[Boltzmann equation in PET-MAD, on a structure that the potential relaxed and DFT didn't] BeScTiBO6 (space group R3), temperature: 300, grain: 20: average phonon thermal conductivity at 300 K from Boltzmann transport with an ML potential = 9.99 W m-1 K-1, BTE-calculated κ_latt in the direction of easiest heat flow at 300 K (ML interatomic potential) = 10.58 W m-1 K-1, lattice thermal conductivity along the least conductive direction at 300 K (BTE, machine-learned potential) = 8.80 W m-1 K-1, ratio of maximum to minimum directional lattice thermal conductivity at 300 K from the Boltzmann transport equation with a machine learning interatomic potential = 1.20, orientation-averaged phonon thermal conductivity at 300 K excluding phonon-isotope scattering (BTE with MLIP force constants) = 10.05 W m-1 K-1, average fractional linewidth Γ/ω at T = 300 K from the phonon BTE with an ML potential = 1.42 %
[r2SCAN+D4] SiOS (space group P212121): formation energy = -1.82 eV per atom
[r2SCAN+rVV10] Ag2BeGeTe4 (space group I-4): atomic volume = 28.2 Å3/atom
[r2SCANh] pre-perovskite lead titanate: calculated smallest direct band-gap energy Eg,dir = 3.39 eV, bandgap calculated with spin–orbit coupling (SOC) = 3.35 eV, crystal density = 6.88 g/cc, E_compound − E_competing phases = -20 meV per atom [lab value: PbTiO3 (P4mm): density 7.9 g/cm³ (single crystal)]
[DFT-r2SCAN] CaHg2 (space group P6/mmm): crystal density = 9.69 g/cc, E_compound − E_competing phases = -34 meV per atom, cohesive energy (E_coh) = 1.53 eV per atom, density of states at the Fermi level = 0.43 per eV per atom
[DFT-r2SCAN] Ti2Be2C3 (space group P-3m1): r2SCAN electron-phonon resistivity at 300 K in the lowest-resistivity direction = 12.14 micro-ohm cm
[r2SCAN+rVV10] Na3GaP2 (space group Ibam): net spin moment = 0.00 μB per atom
[DFT-r2SCAN] HgSn4 (space group P6/mmm), (20-21) surface (remark: perhaps lowered by a distortion): surface energy = 0.35 J m⁻²
[r2SCAN+rVV10] MgHg3Se4 (space group P-43m), (100) surface: valence band maximum below the vacuum level = 5.83 eV
[DFT-r2SCAN] ScGe3Te6 (space group P312), (0001) surface: workfunction = 5.28 eV
[DFT-r2SCAN] PtBe4Al(331) (space group F-43m): surface energy = 1.69 J m⁻²
[HSE06+MBD] alpha-carbon tetrafluoride, scheme: MBD, parts: molecules: lattice energy from HSE06 with many-body dispersion = 15.6 kJ mol⁻¹
[DFT-r2SCAN] MoReB4 (space group P-6m2), (20-21) surface: surface energy = 3.42 J m⁻²
[DFT-r2SCAN] rhenium monosilicide(20-21) (space group P-6m2): surface energy = 2.67 J m⁻²
[DFT-HSE06] tin dioxide (space group P42/mmc): calculated band-gap energy = 2.38 eV [lab value: SnO2 (rutile, P42/mnm): band gap 3.7 eV (0 K)]
[DFT-r2SCAN] Ta2WMoN2 (space group P4mm): net spin moment = 0.00 μB per atom
[DFT-r2SCAN] C40 chromium disilicide: bulk modulus = 216 GPa [lab value: bulk modulus 172 GPa (single crystal)]
[r2SCAN, from the optical spectrum] Cs8O (space group I4/m): plasma frequency of the conduction electrons = 2.08 eV
[r2SCAN+rVV10] RuSbAs(11-1) (space group P21/c): surface energy = 1.63 J m⁻²
[DFT-HSE06] PbSb2O6-type calcium metaantimonate (space group P-31m): calculated smallest direct band-gap energy Eg,dir = 5.05 eV, bandgap calculated with spin–orbit coupling (SOC) = 4.75 eV [lab value: band gap 3.6 eV (layered structure)]
[r2SCAN+rVV10] Nd9Th (space group R-3m): atomic volume = 34.8 Å3/atom
[DFT-r2SCAN] K6NaMg7H8F13 (space group Pmm2) (remark: or more): maximum directional electron effective mass = 50 m0, mh* along the heaviest direction = 50 m0
[DFT-HSE06] CuAlSi2P4 (space group I-4): atomic volume = 18.5 Å3/atom
[r2SCAN+rVV10] silver selenite (space group P21/c): atomic volume = 14.1 Å3/atom [lab value: volume 14.53 Å³/atom (diffraction)]